## CuSSeV [Pmm2], (001)-plane biaxial strain: +1%
PBEsol results
volume: 19.6 Å³/atom

## O₆ReSr₂V [Fm3̄m]
PBEsol results
lattice constant a: 7.748 Å
density: 7.260 g/cm³
mean distance to the nearest neighbour: 2.086 Å

## Mo₂S₇SeW₂ [Pm], -3% uniaxial strain parallel to [010]
PBE+D3(BJ) results
remark: doubtful
electron effective mass: 0.55 m_e

## NbS₂TaTe₂ [P6̄m2], (0001)-plane biaxial strain: +3%
PBE+D3(BJ) results
lattice constant a: 3.549 Å
lattice constant c: 12.06 Å
density: 7.491 g/cm³
mean distance to the nearest neighbour: 2.650 Å
shortest distance from Te to its first shell of neighbours: 2.779 Å
longest distance from Te to its first shell of neighbours: 2.779 Å

## cubic SrZrO3 [Pm-3m], at 5 GPa
GW (G0W0 from PBE) results
calculated band gap: 4.97 eV

## Ge5Si3 [R3m]
PBE results
calculated smallest direct gap: 0.666 eV

## CHfN₅V₅ [P3m1], biaxially strained by -3.6% in the (0001) plane, cell otherwise fixed
GFN1-xTB (tight binding) results
remark: doubtful: it relaxed to a cell whose proportions differ from the given one's by over 8%
energy relative to the unstrained cell: 27.40 meV/atom
mean in-plane stress, positive in tension: -16.58 GPa

## CaO₆SrTiZr [I4̄]
rigid-ion Morse (force field) results
volume: 12.7 Å³/atom

## PbHgO2 [Pmma], on the lattice of PbCdO2
LDA results
calculated band gap: 0.00 eV

## O₆Sr₂TiZr [Fm3̄m], (111)-plane biaxial strain: +1%
r²SCAN results
lattice constant a: 8.092 Å
density: 5.144 g/cm³
mean distance to the nearest neighbour: 2.149 Å
shortest distance from O to its first shell of neighbours: 1.965 Å
longest distance from O to its first shell of neighbours: 2.082 Å
strain normal to the (111) plane: -0.739 %

## CrN₃Sr₂ [P1̄], P = 3 GPa
PBEsol results
electron effective mass: 1.16 m_e

## ilmenite FeO₃Ti [R3̄], +2% uniaxial strain parallel to [0001]
PBE+U results
magnetic moment: 0.80 μB/atom

## alpha-germanium telluride
rVV10 results
elastic constant C33: 36.90 GPa
elastic constant C44: 22.81 GPa
Poisson's ratio (Hill average): 0.237
longitudinal speed of sound in a polycrystal: 3.302 km/s
transverse speed of sound in a polycrystal: 1.939 km/s
elastic Debye temperature: 207.5 K
expt.: Poisson's ratio 0.25 (rhombohedral, ceramic, 300 K, derived from ultrasonic sound velocities), longitudinal speed of sound 3.3 km/s (polycrystal, resonant ultrasound spectroscopy), transverse speed of sound 1.959 km/s (rhombohedral, ceramic, 300 K, ultrasonic flaw detector), Debye temperature 166 K (calorimetric, from liquid-helium-range heat capacity)

## Se₆TeW, freestanding sheet
PBEsol results
density of states within about 0.2 eV of the Fermi level: 0.559 states/eV per atom

## K₂Mg₂PSb [P3m1]
PBE results
formation energy: -0.39 eV/atom

## AlGa3N4 [P-43m]
HSE06 results
calculated smallest direct gap: 3.550 eV
expt.: AlGa3N4 (alloy, P63mc): band gap 3.95 eV (film, 106 nm, 300 K, spectroscopic ellipsometry)

## Pd12Sn3Sb [Pmm2], on the lattice of Cu12Sn3Sb
LAK results
density of states within about 0.4 eV of the Fermi level: 0.329 states/eV per atom

## O₅TaV [I4mm], P = 4 GPa
PBE results
volume: 16.7 Å³/atom
expt.: O5TaV (Pnma) at ambient pressure: volume 16.19 Å³/atom (diffraction)

## KMgSb [P4/nmm], (001)-plane biaxial strain: -4.5%
rSCAN results
volume: 30.2 Å³/atom
expt.: unstrained KMgSb (P4/nmm): volume 31.65 Å³/atom (diffraction)

## LiP₅YZn₆ [I4mm], P = 1 GPa
PBE+D3(BJ) results
change in volume: -1.982 %

## ordered Sn₀.₅Ge₀.₅O₂ [Cmmm], +3% uniaxial strain parallel to [001]
PBE results
energy relative to the unstrained cell: 8.201 meV/atom
uniaxial stress, positive in tension: 7.561 GPa

## CdMnSe2 [Cm], +2.25% uniaxial strain along [001], other dimensions held
r²SCAN results
magnetic moment: 0.00 μB/atom

## O₆RuSr₂Ti [P4/mmm], P = 1.5 GPa
AM05 results
magnetic moment: 0.03 μB/atom

## zirconium ditelluride (ZrTe₂) [P3̄m1]
r2SCAN+rVV10 results
density of states within about 0.2 eV of the Fermi level: 0.209 states/eV per atom
mean Fermi velocity: 3.976 10⁵ m/s